Simulation summary

When Pd2ZrBaSb2 (P-3m1, No. 164) is calculated with PET-OMat-S (machine-learned potential), the atomic volume is 25.2 Å³/atom.
We ran PBEsol on Ni2PdCoFe4 (I4mm, No. 107) and found that its atomic volume is 11.4 Å³/atom.
When Al2AuAg7Sb (Cm, No. 8) is calculated with PBEsol, the atomic volume is 17.1 Å³/atom.
When W2Mo5 (I4/mmm) is calculated with PBEsol, the atomic volume is 15.4 Å³/atom.
When SnCdP2 (P-4m2, No. 115) is calculated with r²SCAN, the atomic volume is 25.5 Å³/atom.
We ran GFN1-xTB (tight binding) on Bi4STe2Se3 (Cm) and found that its atomic volume is 26.4 Å³/atom.
We ran r2SCAN+D3(BJ)-ATM on PtK2Sb2 (Cmcm, No. 63) and found that its atomic volume is 32.1 Å³/atom.
When Pb3S2Te (C2/m, No. 12) is calculated with HSE06, the atomic volume is 29.3 Å³/atom.
When MgTe (P4_2/mnm, No. 136) is calculated with r²SCAN, the atomic volume is 35.1 Å³/atom. As measured, MgTe (P63mc) has a volume of 32.42 Å³/atom (diffraction).
When CoPtFe5Mn (Amm2, No. 38) is calculated with r²SCAN, the atomic volume is 12.4 Å³/atom.
We ran PET-OMat-S (machine-learned potential) on Al6Cu5Rh (Cmmm, No. 65) and found that its atomic volume is 13.3 Å³/atom.
We ran MACE-MPA-0 (machine-learned potential) on TlCd2AgS4 (I-42m, No. 121) and found that its atomic volume is 26.4 Å³/atom.
We ran MACE-MPA-0+D3(BJ) (machine-learned potential) on Al4CO4 (Cmc2_1, No. 36) and found that its atomic volume is 12.3 Å³/atom. In the lab, it shows a volume of 12.46 Å³/atom (diffraction).
We ran PBEsol on Nb7TaO12 (R3, No. 146) and found that its atomic volume is 13.4 Å³/atom.
When Li2BeSi (Imm2) is calculated with r²SCAN, the atomic volume is 11.9 Å³/atom.
When ZrMo2Se6 (P-31c) is calculated with rev-vdW-DF2, the atomic volume is 21.4 Å³/atom.